Simulation summary

We ran WC on kalininite (zinc thiochromite) (-1.5% strain along [001], no Poisson relaxation) and found that its maximum local spin moment is 3.032 μB.
When HfTiV2O8 [Cm] is calculated with r2SCAN, the maximum local spin moment is 0.713 μB.
We ran PBEsol on FeCoB2 [Amm2] and found that its D(E) averaged from about 0.2 eV below to about 0.2 eV above EF is 0.631 states/eV per atom, its avg. Fermi velocity vF is 2.070 10⁵ m/s, its spin polarisation of the electronic states near the Fermi level is -34.61 % and its maximum local spin moment is 1.113 μB.
We ran GFN1-xTB (tight binding) on CoNiSi4 [R-3m] (+1.5% strain along [11-20], no Poisson relaxation) and found that its E(ε) − E(0) is 1.817 meV atom⁻¹ and its longitudinal stress in uniaxial tension (+) or compression (−) is 2.568 GPa.
When AlW2Mo3 [Pm] is calculated with TPSS, the D(E) averaged from about 0.2 eV below to about 0.2 eV above EF is 0.546 states/eV per atom.
When Mg2SnSiAs4 [C2] is calculated with MACE-MPA-0 (machine-learned potential), the Hill-averaged shear modulus GH is 20.56 GPa, the Hill Young's modulus EH is 55.49 GPa, the Poisson's ratio (Voigt–Reuss–Hill average) is 0.350, the longitudinal sound speed in the polycrystalline material is 4.753 km s⁻¹, the transverse sound velocity vt of the polycrystalline aggregate is 2.286 km s⁻¹ and the Debye temperature from elastic constants is 257.9 K.
When AlInN2 [P3m1] is calculated with LDA (remark: doubtful), the static dielectric constant ε0 is 10.
When germanium(IV) selenide (GeSe2) [I-42d] (+4.5% [001] uniaxial strain) is calculated with PBEsol, the lowest optical-branch frequency at the BZ center (negative for an imaginary mode) is 37.47 cm⁻¹.
We ran TASK on Mo2SeTe3 [P3m1] (-1% biaxial strain parallel to (0001)) and found that its calculated smallest valence-to-conduction band gap at the same k-point is 0.937 eV.
We ran r2SCAN on Pb3Si5 [Amm2] (remark: doubtful: it includes the strain energy of another functional's geometry) and found that its formation energy from the elements is 0.3 eV/atom.
We ran PBEsol on LaMn2Si2 [I4/mmm] (+3% biaxial strain parallel to (001)) and found that its magnetization M is 0.7 μB/atom. Experimentally, LaMn2Si2 (I4/mmm) has a net moment of 0.688 μB/atom (give or take 0.08, the ferromagnetic component of a canted order, at 3 K, by neutron diffraction, on a powder).
When Ta3VO10 [Amm2] (+0.75% biaxial strain parallel to (100)) is calculated with PBE, the calculated smallest valence-to-conduction band gap at the same k-point is 1.857 eV.
When Al3PAs2 [P3m1] (+1.2% biaxial strain parallel to (0001)) is calculated with PBEsol, the static dielectric constant ε0 is 11.
We ran MACE-MPA-0 (machine-learned potential) on Ba2YCu5S6 [C2/m] and found that its formation energy from the elements is -1.1 eV/atom.
We ran r2SCAN on SiGe [P63/mmc] and found that its formation energy from the elements is 0.5 eV/atom.
When Ba2SrTi3O9 [Amm2] is calculated with PBE (remark: doubtful: it includes the strain energy of another functional's geometry), the formation energy from the elements is -3.1 eV/atom.
When WMo3O12 [Pm] is calculated with optB88-vdW, the calculated smallest valence-to-conduction band gap at the same k-point is 2.372 eV.
We ran PET-OMAD-S (machine-learned potential) on MgW [Cmmm] (+1.5% biaxial strain parallel to (001)) and found that its atomic volume is 17 Å³ per atom. Experimentally, unstrained MgW (P2/c) has a volume of 32.58 Å³/atom (diffraction).
When Ga2SeS [P3m1] is calculated with HSE06@PBE, the calculated smallest valence-to-conduction band gap at the same k-point is 1.811 eV.
We ran PBE on HfVO4 [I-4m2] (initial symmetry I-4m2) and found that its magnetization M is 0.2 μB/atom.
We ran PBE on LiPdSi2 [Cmcm] and found that its formation energy from the elements is -0.3 eV/atom.
When ZrAgZnC2 [I-4m2] is calculated with LDA, the D(E) averaged from about 0.2 eV below to about 0.2 eV above EF is 0.445 states/eV per atom.
When NbW3Se8 [Pmm2] (-2% biaxial strain in the (010) plane) is calculated with GFN1-xTB (tight binding), the D(E) averaged from about 0.4 eV below to about 0.4 eV above EF is 0.318 states/eV per atom, the E(ε) − E(0) is 8.404 meV atom⁻¹ and the mean in-plane normal stress in the tension-positive convention is -3.693 GPa.
We ran PET-MAD-S 1.6 (machine-learned potential) on In2PN [P-4m2] (under 2 GPa pressure) and found that its atomic volume is 20 Å³ per atom.